{"compound": "Si2As2O", "space_group": "Cmc21", "method": "DFT-PBEsol", "cell volume per atom [Å³/atom]": 19.7}
{"compound": "orthorhombic TaWMo", "space_group": "Fmm2", "system": "uniaxial strain ∥ [100]: +1.5%", "method": "PET-OMat-S (machine-learned potential)", "cell volume per atom [Å³/atom]": 16.7}
{"compound": "monoclinic ordered PtSe0.5Te1.5", "space_group": "Pm", "method": "rev-vdW-DF2", "cell volume per atom [Å³/atom]": 24.7}
{"compound": "hexagonal ordered MnSe0.5Te0.5", "space_group": "P-6m2", "method": "DFT-PBE", "cell volume per atom [Å³/atom]": 21.3}
{"compound": "monoclinic InGa2AlO6", "space_group": "Cm", "system": "ε_biax = -0.8% in the (001) plane", "method": "DFT-PBE", "cell volume per atom [Å³/atom]": 11.4}
{"compound": "Fe2Co3Ni3", "space_group": "P-4m2", "method": "DFT (LDA)", "cell volume per atom [Å³/atom]": 10.2}
{"compound": "monoclinic HfMoO4", "space_group": "P21", "method": "DFT (LDA)", "cell volume per atom [Å³/atom]": 10.5}
{"compound": "monoclinic Cd6S3Se2Te", "space_group": "Cm", "method": "Stillinger-Weber (force field)", "cell volume per atom [Å³/atom]": 27.2}
{"compound": "YFeNi4Se8", "space_group": "F-43m", "system": "at 4.5 GPa", "method": "DFT-PBE", "cell volume per atom [Å³/atom]": 19.6}
{"compound": "rhombohedral Li2Mg2CO", "space_group": "R3m", "system": "under 4.5 GPa pressure", "method": "MACE-MPA-0+D3(BJ) (machine-learned potential)", "cell volume per atom [Å³/atom]": 10.4}
{"compound": "Na4TiP2O9", "space_group": "Cmme", "system": "+2% uniaxial strain along [001]", "method": "PET-OMAD-S (machine-learned potential)", "cell volume per atom [Å³/atom]": 13.2}
{"compound": "hexagonal Zr3C2", "space_group": "P63/mmc", "method": "PET-MAD-S 1.6 (machine-learned potential)", "cell volume per atom [Å³/atom]": 16.0}
{"compound": "zinc-blende niobium mononitride", "method": "SevenNet-0 (machine-learned potential)", "cell volume per atom [Å³/atom]": 13.7, "expt.": "NbN (Fm-3m): volume = 10.52 Å³/atom (diffraction)"}
{"compound": "GdB3O6", "space_group": "C2/c", "method": "PBE+U", "cell volume per atom [Å³/atom]": 10.2, "expt.": "volume = 9.81 Å³/atom (diffraction)"}
{"compound": "Hf3ZrMoWN6", "space_group": "R3", "system": "+1.2% biaxial strain in the (0001) plane", "method": "DFT-r2SCAN", "cell volume per atom [Å³/atom]": 11.5}
{"compound": "wurtzite cadmium sulphide", "space_group": "P63mc", "method": "PET-OMat-S (machine-learned potential)", "cell volume per atom [Å³/atom]": 26.2, "expt.": "volume = 25.12 Å³/atom (diffraction)"}